## CCl₃F₃Si (space group C2/m)
vdW-DF-C09 results
calculated direct gap Eg,dir: 6.301 eV

## monoclinic TaInO₄
r2SCAN results
calculated direct gap Eg,dir: 4.397 eV

## wolframite-type WMgO₄ (space group P2/c), -0.5% biaxial strain in the (001) plane
PBEsol results
calculated direct gap Eg,dir: 3.426 eV
observed: unstrained WMgO4 (P2/c): band gap 4.95 eV (77 K, excitation threshold of thermally stimulated luminescence)

## Al₅In₂Sb₆As (space group R3m), -1.5% biaxial strain in the (0001) plane
HSE06 results
calculated direct gap Eg,dir: 0.624 eV
E_strain: 5.106 meV/atom
average in-plane normal stress (+ tensile, − compressive): -1.848 GPa

## TlY₂RbSe₄ (space group P6̄m2)
LAK results
calculated direct gap Eg,dir: 3.122 eV

## CdMg₅S₂Se₄ (space group P1)
r2SCAN results
calculated direct gap Eg,dir: 3.017 eV

## ZrPtSe₃Te (space group Pm), +1.5% uniaxial strain along [001]
HSE06 results
remark: doubtful
calculated direct gap Eg,dir: 0.333 eV

## Zn₂Sb₂O₇ (space group C2/m)
PBE0 results
calculated direct gap Eg,dir: 4.307 eV

## Na2UO4 (space group Pbam), +4.5% shear strain between [100] and [010]
LDA+SOC results
calculated direct gap Eg,dir: 1.602 eV

## C₁₀H₁₂N₂O₈S₂ (space group P1̄)
MGGAC results
calculated direct gap Eg,dir: 4.193 eV

## SnWO₄ (space group Pnna)
HSE06 results
calculated direct gap Eg,dir: 2.212 eV
observed: SnWO4 (β, P213): optical gap 2.91 eV (powder, microcubes)

## WLiCsO₄ (space group I4̄)
evGW0@r²SCAN results
calculated direct gap Eg,dir: 7.449 eV

## TiBaO₃ (space group I4/m)
vdW-DF-C09 results
calculated direct gap Eg,dir: 2.657 eV
observed: TiBaO3 (P4mm): smallest direct gap 3.05 eV (298 K, optical absorption)

## BaYCuTe2Se (space group Cmc21)
HSE06 results
calculated direct gap Eg,dir: 1.581 eV

## CdCaC₂O₆ (space group R3̄)
r2SCAN results
calculated direct gap Eg,dir: 4.976 eV

## CdHgBeS₃ (space group Imm2), on the lattice of BeHgZnS3
HSE06 results
calculated direct gap Eg,dir: 2.174 eV
50th-percentile optical transition energy: 7.217 eV

## ordered HfS₁.₅Se₀.₅ (space group Cm)
GW (G0W0@HSE06) results
calculated direct gap Eg,dir: 2.494 eV

## VCs₃O₂S₂ (space group Imm2)
LDA results
calculated direct gap Eg,dir: 2.233 eV

## C₁₂H₈O₄S₄ (space group C222₁), -2.4% biaxial strain in the (001) plane
r²SCAN+D3(BJ)-ATM results
calculated direct gap Eg,dir: 1.666 eV

## SnSb₂Te₄ (space group R3̄m), at 3 GPa
HSE06 results
calculated direct gap Eg,dir: 0.203 eV

## Hf2PtSe3Te3 (space group Cm)
HSE12 results
calculated direct gap Eg,dir: 1.049 eV

## Li₂Si₃O₇ (space group Pbcm), +1.6% uniaxial strain along [100]
SCAN+rVV10 results
calculated direct gap Eg,dir: 5.875 eV

## PSiF7 (space group P-1)
HSE06 results
calculated direct gap Eg,dir: 5.156 eV

## GaSr₂BaO₄F (space group I4/mcm)
LDA results
calculated direct gap Eg,dir: 4.061 eV

## PdLi₂Br₆ (space group R3̄)
rev-vdW-DF2 results
calculated direct gap Eg,dir: 1.166 eV

## Cd₇S₃Te₄ (space group R3m)
mBEEF results
calculated direct gap Eg,dir: 0.559 eV

## AgKC₂N₂ (space group R3̄m), -1% uniaxial strain along [1-100]
LDA results
calculated direct gap Eg,dir: 3.361 eV

## SrPbTeO6 (space group P312)
TASK results
calculated direct gap Eg,dir: 3.032 eV

## Hg₂CdS₂Se (space group R3m), -1.5% biaxial strain in the (0001) plane
HSE12s results
calculated direct gap Eg,dir: 0.728 eV

## PbCs₂F₆ (space group Fm3̄m)
TM results
calculated direct gap Eg,dir: 4.179 eV

## MnKSb (space group P4/nmm)
evGW@r²SCAN results
calculated direct gap Eg,dir: 1.708 eV

## Zn₂SnCdTe₄ (space group I4̄)
HSE06 results
calculated direct gap Eg,dir: 1.850 eV